Cs<sub>2</sub>SeCl<sub>4</sub>Br<sub>2</sub> [I4/mmm] by PET-OMat-S+D3(BJ) (machine-learned potential) => elastic constant C44 9.41 GPa, Poisson's ratio (Hill average) 0.251, longitudinal speed of sound in a polycrystal 2.400 km/s, transverse speed of sound in a polycrystal 1.385 km/s, elastic Debye temperature 143.7 K
SC16 GaAs by GFN1-xTB (tight binding) => energy relative to the zinc blende structure 95.34 meV/atom
TlCuO<sub>2</sub> [R-3m] by PET-OMat-S (machine-learned potential) => lowest optical phonon at the zone centre (negative if imaginary) 114.9 cm⁻¹
CrCu<sub>2</sub>Br<sub>6</sub> [R-3] by rVV10 (remark: doubtful: the cell is unstable against strain in DFT) => elastic constant C11 -161.2 GPa, elastic constant C12 252.2 GPa, elastic constant C13 13.53 GPa, elastic constant C33 30.37 GPa, elastic constant C44 -18.38 GPa
HfSeTe [P-3m1] by optB88-vdW (remark: without LO-TO splitting) => highest zone-center phonon 206 cm⁻¹
HfK<sub>2</sub>F<sub>4</sub>BrCl [Cm] by PBEsol (remark: doubtful) => hole mass (harmonic mean over directions) 5.030 m_e
Bi<sub>4</sub>Te<sub>3</sub>S<sub>3</sub> [Pmn2<sub>1</sub>], +0.75% shear deformation between [010] and [100] by HSE06+D3(BJ) => calculated band gap 1.19 eV; vs experiment: unstrained Bi2Te1.5S1.5 (alloy, R-3m): band gap = 0.2 eV (ARPES at 10-80 K)
Nb2Ru [I4/mcm] by r2SCAN => lowest optical phonon at the zone centre (negative if imaginary) 63.02 cm⁻¹
Pd<sub>7</sub>V [I4/mmm], ε_[110] = +1%, uniaxial by HSE06 => density of states within about 0.2 eV of the Fermi level 0.420 states/eV per atom, energy relative to the unstrained cell 0.913 meV/atom, uniaxial stress, positive in tension 1.831 GPa
AcLi<sub>2</sub>BSe<sub>3</sub>S [Cm] by PBEsol => mean electronic relative permittivity 6.688, long-wavelength refractive index (mean over directions) 2.586
MnTiBaP<sub>2</sub>O [Pmmm] by PBEsol (remark: without LO-TO splitting) => highest zone-center phonon 539 cm⁻¹
Zn<sub>5</sub>CdS<sub>5</sub>Se [P3m1] by PBEsol => calculated smallest direct gap 1.235 eV
Ta<sub>2</sub>SbAsO<sub>10</sub> [P-4] by r²SCAN+D3(BJ)-ATM => static dielectric constant 18.9
Co<sub>2</sub>ZnMnSe<sub>4</sub> [P-42m] by r2SCAN => density of states within about 0.4 eV of the Fermi level 0.357 states/eV per atom, spin polarisation near the Fermi level -21.98 %
Mg<sub>5</sub>SrP<sub>4</sub> [P-3m1] by SevenNet-0+D3(BJ) (machine-learned potential) => formation energy -0.82 eV per atom
Ga<sub>3</sub>InTeSeS<sub>2</sub> [Cm] by revPBE0+SOC (remark: doubtful: it includes the strain energy of another functional's geometry) => energy of mixing from Ga4TeSeS2 and In4TeSeS2 in the Cm structure 19.73 meV/atom
Bi<sub>8</sub>Te<sub>3</sub>S<sub>9</sub> [Pm] by HSE06+D3(BJ) => electron effective mass 0.22 electron masses
ReCrNb<sub>10</sub> [I4/mmm] by PBEsol => volume 16.7 Å³ per atom
Ru<sub>2</sub>ZrHfSb<sub>2</sub> [P-4m2] by rVV10 => density of states within about 0.2 eV of the Fermi level 1.370 states/eV per atom
ScRu2P2 [I4/mmm] by PBEsol => elastic constant C33 343.0 GPa, elastic constant C44 71.64 GPa, Poisson's ratio (Hill average) 0.290, longitudinal speed of sound in a polycrystal 6.874 km/s, transverse speed of sound in a polycrystal 3.737 km/s, elastic Debye temperature 509.4 K
SnBa<sub>2</sub>O<sub>4</sub> [Fddd] by r2SCAN => electron effective mass 0.43 electron masses
SrCaCd [P4/nmm] by PBEsol => volume 35.9 Å³ per atom
PbCdAg<sub>2</sub>S<sub>2</sub>Se<sub>2</sub> [Fmm2] by HISS (remark: doubtful) => calculated band gap 0.65 eV
rhombohedral double perovskite BiBa<sub>2</sub>SbO<sub>6</sub>, biaxial ε<sub>∥</sub> = +2%, (0001) plane by r2SCAN => lowest optical phonon at the zone centre (negative if imaginary) 68.13 cm⁻¹, mean electronic relative permittivity 4.956, long-wavelength refractive index (mean over directions) 2.226, birefringence (extraordinary less ordinary index) -0.065